crystal, symmetry, case, measured, method, remark, result
Ag3 Au1, Cmmm, same cell size and shape as Ag3In, -, PBE, doubtful, mean carrier speed at the Fermi energy 12.88 10⁵ m/s
wurtzite SiC, -, -, "SiC (phase not stated): shear modulus = 170 GPa (ceramic, sintered plate, average of nine points, ultrasonic pulse-echo); SiC (α, P63mc): Young's modulus = 450 GPa (pressureless-sintered dense commercial ceramic)", LDA, -, shear modulus (VRH average) 189.6 GPa; modulus of elasticity (Hill average) 446.8 GPa; single-crystal elastic constant C11 520.4 GPa; single-crystal elastic constant C12 116.6 GPa; single-crystal elastic constant C13 61.18 GPa
C2 In1 Nb1, P3m1, "P3m1-type order, 12% pairs of dissimilar atoms", -, PBE, -, DOS within ~0.4 eV of EF 0.435 states/eV per atom
ordered CdSe0.25Te0.75, C2/m, -, -, LDA, -, DOS within ~0.2 eV of EF 0.412 states/eV per atom
Be1 Br2, P3_121, -, "Be1 Br2 (Ibam): highest zone-centre phonon = 585 cm⁻¹ (powder, Raman spectroscopy)", r2SCAN, without LO-TO splitting, highest phonon wavenumber at q = 0 (without LO–TO splitting) 529 cm^-1
O2 Rh1, -, "2D form, +2% in-plane biaxial strain", -, PET-OMat-S (machine-learned potential), without LO-TO splitting, highest phonon wavenumber at q = 0 (without LO–TO splitting) 496 cm^-1
Na2 Ni1 O2, Immm, +2% strain applied along the [100] axis, -, LDA, -, "E(ε) − E(0) 3.473 meV atom⁻¹; σ (uniaxial, tension positive) 4.759 GPa"
C1 N1 Nb2, Pm, -, -, r2SCAN+D3(BJ), -, atomic volume 10.9 Å^3/atom
O3-type NaCrS2, R-3m, -, -, PBEsol, -, calculated band-gap energy 0.87 eV
h-BN, -, -1% biaxial strain parallel to (0001), -, rVV10, doubtful, harmonic average of the effective mass of holes over crystal directions 0.949 m_0
Ga1 S2 Sb1 Te1, Imm2, at a pressure of 3 GPa, -, r2SCAN, -, distance from Sb to its farthest first-shell neighbor 2.816 Å; volumetric strain -11.61 %
AlB2-type HfB2, -, -, volume = 9.90 Å³/atom (diffraction), PBEsol, -, atomic volume 9.8 Å^3/atom
In1 Nb2 S4 Sc1 Se4, -, "2D form, +4% in-plane biaxial strain", -, PBE, doubtful, CBM depth below vacuum 5.42 eV
Al3N2As, P3m1, -, -, PBE, -, ΔHf -0.70 eV per atom
α-cristobalite SiO2, P4_12_12, +1.2% biaxial strain parallel to (001), "unstrained SiO2 (P41212): volume = 14.36 Å³/atom (301 K, diffraction)", non-SCC DFTB (tight binding), -, atomic volume 13.9 Å^3/atom
InGaAl2Sb4, P-4m2, -1% uniaxial strain along [110], -, HSE06@PBE, -, calculated minimum direct energy gap 0.902 eV
Ba2 Fe1 Nb1 O6, P4/mmm, -, -, PBE, -, magnetic moment 0.42 Bohr magnetons per atom
Ni3Cu3Sn2, Pmm2, +3.6% uniaxial strain along [001], -, r2SCAN, -, DOS within ~0.2 eV of EF 0.549 states/eV per atom
Cu4 La1 Pd1, R3m, at a pressure of 6 GPa, -, PET-OMat-S (machine-learned potential), -, atomic volume 15.4 Å^3/atom
Br1 P1 Pb1 Sr1, -, "2D form, same cell size and shape as SrPbPI", -, PBEsol, without LO-TO splitting, highest phonon wavenumber at q = 0 (without LO–TO splitting) 268 cm^-1
cubic LaAlO3, Pm-3m, +2% biaxial strain in the (111) plane, "unstrained LaAlO3 (perovskite, R-3c): band gap = 5.6 eV", HSE06@PBE, -, calculated minimum direct energy gap 5.158 eV
ordered MoSeTe0.25S0.75, Cm, "uniaxial ε_[100] = +3%, ε⊥ = 0", -, PBE+D3(BJ), -, ⟨dNN⟩ 2.491 Å; shortest Se–X distance (X in the first shell) 2.522 Å; distance from Se to its farthest first-shell neighbor 2.527 Å
Co1 Fe3 Ni5 Pt3, Pmm2, -, -, optB86b-vdW, -, magnetic moment 1.22 Bohr magnetons per atom
K2TaNbO6, P4/mmm, -, -, PBEsol, -, S-wave velocity of the polycrystalline material 4.610 km s⁻¹; elastic Debye temperature θD 652.4 K
ordered Cd0.5Zn0.5S, P3m1, +0.75% strain applied along the [1-100] axis, -, HSE06@PBE, -, calculated minimum direct energy gap 2.252 eV
C2 Ta1 V1, R-3m, "biaxially strained by +3% in the (10-10) plane, cell otherwise fixed", -, PET-OMAD-S (machine-learned potential), -, E(ε) − E(0) 36.15 meV atom⁻¹; mean in-plane stress σ∥ (positive = tensile) 18.39 GPa
tetragonal zircon BiVO4, I41/amd, +1.2% uniaxial strain along [110], "unstrained BiVO4 (phase not stated): refractive index = 2.45 (at 670 nm, mean index)", PBE, -, lowest zone-center optical phonon frequency (negative if imaginary) 62.86 cm^-1; mean high-frequency relative permittivity 5.663; static refractive index n(0) averaged over directions 2.380
ordered InP0.375As0.625, Amm2, "Amm2-type order, 42% pairs of dissimilar atoms", -, r2SCAN, -, calculated band-gap energy 0.40 eV
anatase HfO2, -, -, HfO2 (P21/c): volume = 11.53 Å³/atom (diffraction), PBE+U, -, atomic volume 14.2 Å^3/atom
C1 Ta1, P-62m, -, -, PW91, -, DOS within ~0.2 eV of EF 0.590 states/eV per atom
Ti2SiGe, C2/m, -1% biaxial strain in the (001) plane, -, r2SCAN, doubtful, mean carrier speed at the Fermi energy 3.741 10⁵ m/s
ordered In0.5Ga0.5S0.5Se0.5, -, 2D form, -, PBE0@PBE, doubtful, ionisation energy 6.82 eV